Simulation summary

When pyrite-type MnTe2 (Pa-3, #205) is calculated with AM05, the local spin moment on Mn is 2.21 μ_B. As measured, it has an ordered moment of 5 μB (cubic, for Mn, 4.2 K).

We ran revTPSS on tetragonal BaMn2P2 (I4/mmm, #139) and found that its local spin moment on Mn is 3.03 μ_B. Experiment gives it an ordered moment of 4.2 μB (ThCr2Si2-type tetragonal, powder, for Mn, neutron diffraction).